{"formula": "ordered Sn0.5Si0.5O2", "sg": "#65", "case": "(001)-plane biaxial strain: +1.5%", "xc": "HSE06@PBE", "calculated Eg^dir [eV]": 3.423}
{"formula": "rutile GeO2", "sg": "P42/mnm", "case": "at 15 GPa", "xc": "r2SCAN+D3(BJ)-ATM", "calculated Eg^dir [eV]": 3.294, "experiment": "GeO2 (rutile, P42/mnm) at ambient pressure: band gap 4.6 eV (single crystal, spectroscopic ellipsometry)"}
{"formula": "ordered Na0.75Li0.25Br", "sg": "#215", "xc": "MS2", "calculated Eg^dir [eV]": 4.967}
{"formula": "scheelite strontium tungstate", "sg": "#88", "case": "+2.4% strain applied along the [001] axis", "xc": "HSE06@PBE", "calculated Eg^dir [eV]": 6.242}
{"formula": "ZrPI", "case": "atomically thin sheet, +3% in-plane biaxial strain", "xc": "GGA-PBE", "calculated Eg^dir [eV]": 1.960}
{"formula": "NbOBrI", "case": "sheet, +1.5% biaxial strain in its plane", "xc": "PBE0@PBE", "calculated Eg^dir [eV]": 2.704}
{"formula": "W2Se3S", "case": "sheet", "xc": "r2SCAN meta-GGA", "calculated Eg^dir [eV]": 1.705}
{"formula": "potassium niobium oxide", "sg": "#221", "xc": "GW (G0W0 from PBE)", "calculated Eg^dir [eV]": 3.094}